{"compound": "Sb2SSeI2", "space_group": "Pmc21", "method": "PBE+D3(BJ)", "a [Å]": 4.083, "b [Å]": 10.27, "lattice constant c [Å]": 8.540}
{"compound": "CuBiSCl2", "space_group": "Cmcm", "system": "neutral Bi self-interstitial (Bi_{i}), 30-atom cell, from the pure elements", "method": "PBE+D3(BJ)", "formation energy E_f [eV]": 3.21}
{"compound": "B6P5As", "space_group": "Cm", "system": "Si substituting for P (site 4 of 5), 1 in 15", "method": "TPSS", "remark": "doubtful: it includes the strain energy of another functional's geometry", "substitution energy [eV]": 1.57}
{"compound": "Sb2Se2Te", "space_group": "R-3m", "system": "sheet, 1 layer", "method": "r2SCAN+D4", "effective mass of electrons [m_e]": 0.12}
{"compound": "moissanite-6H (silicon carbide)", "system": "neutral O interstitial (O_{i}), 48-atom cell, C-rich", "method": "DFT (PBEsol)", "remark": "doubtful", "formation energy E_f [eV]": 0.84}
{"compound": "TiNb2TaC4", "space_group": "P2/m", "system": "neutral antisite Ti on the Ta sublattice (Ti_{Ta}), 32-atom cell, from the pure elements", "method": "PET-OMat-S (machine-learned potential)", "formation energy E_f [eV]": -0.54}
{"compound": "SnSiGeC3", "space_group": "Cm", "method": "DFT-LDA", "hole effective mass (harmonic mean over directions) [m_e]": 0.464, "formation energy referenced to the P3m1 phases of SnSi2C3 and SnGe2C3 [meV atom⁻¹]": -2.292}
{"compound": "SbSI (antimony sulfoiodide)", "space_group": "Pnma", "system": "As-on-S substitution (As_{S}), 1 in 8", "method": "PBEsol+D3", "total spin magnetic moment of the cell [μB]": 0.992, "maximum local spin moment [μB]": 0.128}
{"compound": "CaF2 (calcium fluoride)", "space_group": "Pnma", "system": "(010)-oriented surface, 3.6 Å film", "method": "DFT (PBE)", "IP [eV]": 9.16, "expt.": "CaF2 (Fm-3m): ionisation energy = 11.96 eV (printed as work function, Fermi energy plus half the gap)"}
{"compound": "InTiAs2", "space_group": "P3m1", "system": "(11-20)-oriented surface, 4.2 Å film", "method": "DFT (PBEsol)", "remark": "doubtful: it includes the strain energy of another functional's geometry", "surface energy [J/m²]": 0.47}
{"compound": "pyrite-type CdSe2", "space_group": "Pa-3", "method": "HSE06@PBE", "calculated largest eigenvalue gap in the neighborhood of the Fermi level [eV]": 1.369, "calculated gap between the highest occupied and lowest unoccupied levels [eV]": 1.369}
{"compound": "Ba2TiMnO6", "space_group": "Fm-3m", "system": "neutral missing O atom (V_{O}), 30-atom cell", "method": "DFT (PBEsol)", "remark": "not the ground state", "average outward movement of the atoms coordinating the defect site [Å]": 0.106, "maximum host-atom displacement Δr_max [Å]": 0.167}
{"compound": "Bi2Te2S", "space_group": "R-3m", "system": "sheet, 1 layer", "method": "PBE0@PBE", "calculated band gap [eV]": 2.14, "expt.": "bulk Bi2Te2S (R-3m): band gap = 0.22 eV (polycrystal, from the Seebeck coefficient against temperature)"}
{"compound": "Zr2Ti3Nb", "space_group": "P-6m2", "method": "PET-OMAD-S (machine-learned potential)", "second-order elastic constant C11 [GPa]": 168.7, "second-order elastic constant C12 [GPa]": 92.80, "second-order elastic constant C13 [GPa]": 68.21, "second-order elastic constant C33 [GPa]": 162.6, "second-order elastic constant C44 [GPa]": -0.94, "maximum zone-centre phonon frequency ω_max of the modelled cell [cm⁻¹]": 250.8}
{"compound": "cubic niobium-tin", "method": "PET-MAD-S 1.6 (machine-learned potential)", "volume per atom [Å³ per atom]": 18.8, "expt.": "volume = 18.42 Å³/atom (diffraction)"}
{"compound": "BaSrZrSnO6", "space_group": "I-4", "method": "MACE-MPA-0 (machine-learned potential)", "volume per atom [Å³ per atom]": 14.5}
{"compound": "PtSn4", "space_group": "Ccce", "system": "(001)-oriented surface, 6.4 Å film", "method": "r2SCAN meta-GGA", "work function Φ [eV]": 4.24, "expt.": "PtSn4 (orthorhombic PtSn4, Ccce): work function = 4.7 eV (film, (010) face, photoemission secondary electron cut-off)"}
{"compound": "Ti2CSn MAX phase", "space_group": "P63/mmc", "system": "(11-20)-oriented surface, 7.9 Å film", "method": "r2SCAN meta-GGA", "remark": "doubtful: it includes the strain energy of another functional's geometry", "surface energy [J/m²]": 2.07}
{"compound": "AlIn3N4", "space_group": "P-43m", "method": "DFT (PBEsol)", "maximum zone-centre phonon frequency ω_max of the modelled cell [cm⁻¹]": 631.9, "formation energy referenced to the F-43m phases of AlN and InN [meV atom⁻¹]": 32.84}
{"compound": "orthorhombic BaF2", "space_group": "Pnma", "system": "(001) surface, 8.0 Å film", "method": "DFT (PBE)", "electron affinity [eV]": 1.05}
{"compound": "PdAu", "system": "(11-20) film, about 8 Å thick ({110} on the underlying cubic axes), with Ni for the outermost Pd", "method": "DFT (PBEsol)", "mean density of states in a window of roughly ±0.2 eV centred on EF [states/eV per atom]": 0.898, "DOS spin polarization near EF [%]": -67.70, "maximum local spin moment [μB]": 0.894}
{"compound": "Ta2Nb2C3", "space_group": "R3m", "system": "neutral missing C atom (V_{C}) (next to 6 Ta), 28-atom cell", "method": "DFT (PBEsol)", "average outward movement of the atoms coordinating the defect site [Å]": 0.006, "maximum host-atom displacement Δr_max [Å]": 0.058}
{"compound": "Mo4S7Se", "space_group": "P3m1", "method": "DFT-LDA", "remark": "doubtful: it includes the strain energy of another functional's geometry", "E_f [eV atom⁻¹]": -1.05}
{"compound": "SnSSe", "space_group": "P3m1", "method": "r2SCAN+D3(BJ)", "a [Å]": 3.744, "lattice constant c [Å]": 18.31}
{"compound": "ZnCdIn2Al2O8", "space_group": "Imm2", "method": "r2SCAN meta-GGA", "formation energy referenced to the Imma phases of CdInAlO4 and ZnInAlO4 [meV atom⁻¹]": 11.56}
{"compound": "NbMo", "space_group": "Cmmm", "method": "DFT (PBEsol)", "volume per atom [Å³ per atom]": 16.3}
{"compound": "NbW3Se8", "space_group": "Pmm2", "method": "rSCAN", "mean density of states in a window of roughly ±0.4 eV centred on EF [states/eV per atom]": 0.238}
{"compound": "MgZrRuIn", "space_group": "P4mm", "system": "(110)-oriented surface, 11.6 Å film", "method": "DFT (PBEsol)", "mean density of states in a window of roughly ±0.2 eV centred on EF [states/eV per atom]": 0.713}
{"compound": "BAs (boron arsenide)", "system": "sheet", "method": "DFT (PBEsol)", "electron affinity [eV]": 4.22}
{"compound": "rhombohedral Sb2Te3", "space_group": "R-3m", "system": "neutral Sb vacancy, 35-atom cell, Sb-rich", "method": "rev-vdW-DF2", "remark": "doubtful", "formation energy E_f [eV]": 1.39}
{"compound": "SbFeSe3", "space_group": "R3", "system": "neutral Cu interstitial (Cu_{i}), 30-atom cell, from the pure elements", "method": "DFT (PBEsol)", "formation energy E_f [eV]": 0.50}
{"compound": "TiO2 (titanium dioxide)", "space_group": "P3121", "method": "DFT-LDA", "maximum zone-centre phonon frequency ω_max of the modelled cell [cm⁻¹]": 1009}